BaCuF4 (Cmc21): calculated and measured properties

Volume. Measurements give 14.46 Å³/atom (diffraction). Calculations give 14.07 Å³/atom with PET-OMAD-S (machine-learned potential), 14.92 Å³/atom with MACE-MPA-0+D3(BJ) (machine-learned potential), 14.36 Å³/atom with r2SCAN meta-GGA, 14.05 Å³/atom with r2SCAN+rVV10, 15.18 Å³/atom with PET-OMat-S (machine-learned potential), 15.14 Å³/atom with SevenNet-0 (machine-learned potential), 15.22 Å³/atom with DFT (PBE), 14.09 Å³/atom with DFT (PBEsol) and 15.43 Å³/atom with MACE-MPA-0 (machine-learned potential).